formula  symmetry  system  functional  result  expt.
LiTaO3 (lithium tantalate)  P4/mbm  -  PBEsol  cell length a 5.373 angstrom; lattice constant c 3.919 angstrom; D_calc 6.924 g/cc; mean distance to the closest neighbouring atom 2.051 angstrom  LiTaO3 (3m, R3c): density 7.45 g/cm³ (single crystal)
C14 Fe2Ti  -  +3% [11-20] uniaxial strain  PBEsol  cell length a 4.634 angstrom; lattice constant c 7.567 angstrom; D_calc 7.386 g/cc; mean distance to the closest neighbouring atom 2.411 angstrom; distance from iron to the closest atom in its first coordination shell 2.253 angstrom; longest Fe bond length in the first coordination shell 2.448 angstrom  Fe2Ti (P63/mmc): a = 4.793, c = 7.81 Å (powder, energy-dispersive XRD at zero pressure)
WC-type tantalum nitride  -  -  PBE  cell length a 2.950 angstrom; lattice constant c 2.898 angstrom; D_calc 14.83 g/cc; mean distance to the closest neighbouring atom 2.236 angstrom  a = 2.925, c = 2.876 Å (δ, WC type, N-deficient, TaN0.80-TaN0.90); TaN (phase not stated): density 13.7 g/cm³
AlNaSi2O6 jadeite  -  -  r2SCAN  cell length a 9.428 angstrom; b-axis lattice constant 8.557 angstrom; lattice constant c 5.230 angstrom; D_calc 3.340 g/cc; mean distance to the closest neighbouring atom 1.713 angstrom; conventional unit cell angle β 107.7 °  a = 9.428, b = 8.565, c = 5.226 Å (single crystal, single-crystal X-ray diffraction, on the paper's own axes), density 3.34 g/cm³ (jadeite, specific gravity)